| formula | symmetry | case | theory | remark | result | measured |
|---|---|---|---|---|---|---|
| Ag2 Mg1 | Fd-3m, #227 | - | rVV10 | - | K0 70 GPa | - |
| TaNbCN | Pmm2 | - | PBE | doubtful: it includes the strain energy of another functional's geometry | ΔHf -0.72 eV atom⁻¹ | - |
| Hf1 Si4 Ti1 Zr2 | Pm, #6 | - | WC | doubtful: it includes the strain energy of another functional's geometry | ΔHf -0.90 eV atom⁻¹ | - |
| chalcopyrite ZnGeAs2 | I-42d | -1.5% biaxial strain in the (110) plane, other dimensions held | PBEsol | - | calculated band gap 0.31 eV | unstrained ZnGeAs2 (chalcopyrite, I-42d): band gap 1.15 eV (at Γ) |
| Si1 Sn1 | P3m1, #156 | (11-20) in-plane biaxial strain of +1% | PBEsol | - | out-of-plane strain ε⊥ for the (11-20) orientation -0.743 % | - |
| Cr2 Mg3 O7 | Cmcm, #63 | - | PBE+U | - | largest atomic spin magnetic moment 2.210 Bohr magnetons | - |
| Nb3 P4 Ta1 | Pmm2, #25 | (010) in-plane biaxial strain of +2.4% | MACE-MPA-0 (machine-learned potential) | - | V/N 16.0 Å3/atom | - |
| Sb3 Y5 | P6_3/mcm, #193 | - | PET-OMAD-S (machine-learned potential) | - | ΔHf -1.04 eV atom⁻¹ | formation enthalpy -888.4 kJ/mol (powder, high-temperature direct synthesis calorimetry) |
| Ga1 In2 N3 | P3m1, #156 | - | PBEsol | - | volumetric mass density 6.702 g/cc; mean NN distance 2.045 Å; unit-cell edge length a 3.416 Å; lattice parameter c 16.74 Å; mean distance between the indium site and the 4 closest atoms 2.130 Å | - |
| Al7 Cu3 Ir2 Ru2 | P4mm, #99 | (100) in-plane biaxial strain of +2.4% | LDA | - | density of states within about 0.4 eV of the Fermi energy 0.296 states/eV per atom | - |
| NiCo2S4 | Fd-3m | -3% uniaxial strain along [001] | PET-OMat-S (machine-learned potential) | - | energy relative to the unstrained structure 5.269 meV/atom; σ_uniaxial (tensile > 0) -3.856 GPa | - |
| WMoS2Te2 | P3m1 | - | SevenNet-0+D3(BJ) (machine-learned potential) | - | V/N 20.2 Å3/atom | - |